First-principles data

Calculations on zinc gallium aluminum oxide (Zn2GaAl3O8) (R-3m) with DFT-PBEsol (remark: doubtful) yield a direction-averaged hole mass mh (harmonic mean) of 0.821 mₑ.
With DFT-PBEsol, we obtain for hafnium zirconium tantalum oxide (Hf2ZrTaO8) (Amm2) (under uniaxial strain of -4.5% in the [010] direction, other dimensions fixed) (remark: doubtful: the average over energy may be far from the value at the Fermi level itself, and can even change the other way) a near-Fermi-level density of states (DOS, window half-width ≈ 0.4 eV) of 0.332 states/eV per atom.
Calculations on Pt5TlSi (P4/mmm) (+1.5% biaxial strain in the (001) plane) with SevenNet-0 (machine-learned potential) yield a volume per atom of 16.8 Å³ per atom.
Calculations on KTlTeCl6 (P42/mmc) with DFT (LDA) yield an E_f of -1.19 eV atom⁻¹.
Calculations on indium gallium phosphide (InGa4P5) (I-4m2) with LAK yield a volume per atom of 22.1 Å³ per atom.
With HSEsol, we obtain for an ultrathin sheet of hafnium tin selenide (HfSnSe4) (remark: doubtful: the gap is so narrow that the bands may be crossed or inverted) a theoretical smallest direct gap of 0.902 eV.
With vdW-DF-cx, we obtain for niobium molybdenum vanadium sulfide (NbMo2VS8) (P-6m2) a net spin moment of 0.07 μ_B/atom.
Experimentally, InN (P63mc) has a volume of 15.39 Å³/atom (diffraction). Calculations on indium nitride (InN) (P63/mmc) with PET-OMat-S (machine-learned potential) yield a volume per atom of 13.5 Å³ per atom.